* orthorhombic strontium orthosilicate (Fddd, #70), (0 1 0) facet, 5.1 Å thick film: DFT-PBEsol IP 5.13 eV
* α-tin monoselenide (Pnma, #62), two-dimensional structure, 1 ML: r2SCAN+rVV10 IP 4.62 eV [expt.: SnSe (orthorhombic (GeS-type, Pnma)): ionisation energy = 4.92 eV ((100) face, XPS secondary cut-off)]
* hexagonal zirconium diselenide (P63mc, #186), two-dimensional structure, number of layers: 3: HSE06+D3 (remark: doubtful) IP 6.17 eV [expt.: ZrSe2 (P-3m1): ionisation energy = 6.12 eV (single crystal, (001) face, photoemission)]
* trigonal PtRbCsC2 (P3m1, #156), (11-20) facet, 8.2 Å thick film: DFT-r2SCAN IP 2.20 eV
* monoclinic InSe2 (C2/m, #12), two-dimensional structure, number of layers: 3: DFT (LDA) IP 5.65 eV
* tetragonal LiCsCl2 (P4/nmm, #129), (1 0 0) facet, 12.1 Å thick film: PBEsol+D3 IP 6.15 eV
* monoclinic MgSe2 (C2/m, #12), (1 0 0) facet, 9.2 Å thick film: MS0 IP 5.50 eV
* monoclinic Bi2Sr2O2S3 (C2/m, #12), (0 1 0) facet, 5.9 Å thick film: DFT-HSE06 IP 3.86 eV
* trigonal GaB3N3P (P3m1, #156), (11-20) facet, 5.8 Å thick film: DFT-HSE06 IP 5.26 eV
* FrLuS2, (11-20) film, about 8 Å thick (on the ordered crystal's own axes): HISS IP 5.08 eV
* YLuO4, (010) thin film, slab thickness of about 7 Å, indexed in the ordered cell, Lu atoms nearest the surface replaced with La: DFT (LDA) IP 4.23 eV
* trigonal Be2MgN2 (P-3m1, #164), (10-11) facet, 9.1 Å thick film: DFT-HSE06 IP 4.68 eV